DFT results

DFT (r2SCAN) gives WSi2P4 (P63/mmc) a bulk modulus K of 41 GPa. DFT (r2SCAN) predicts that ordered FeGa0.25Al0.75 (No. 65) has a bulk modulus K of 126 GPa. DFT (PBEsol) predicts that Ni3Sn-type LaAl3 (P63/mmc) has a bulk modulus K of 68 GPa. In experiments on it, the bulk modulus is 63 GPa (high-pressure equation of state). r²SCAN+rVV10 gives Ca4CdO5 (No. 87) a bulk modulus K of 125 GPa. DFT (r2SCAN) gives BaAu5 (P6/mmm) a bulk modulus K of 92 GPa. r²SCAN+rVV10 predicts that SeSiTa (No. 129) has a bulk modulus K of 68 GPa. DFT (r2SCAN) predicts that AgHf4Pd3S24Ti8 (No. 162) has a bulk modulus K of 61 GPa. DFT (r2SCAN) gives BiO7Y3 (No. 62) a bulk modulus K of 129 GPa.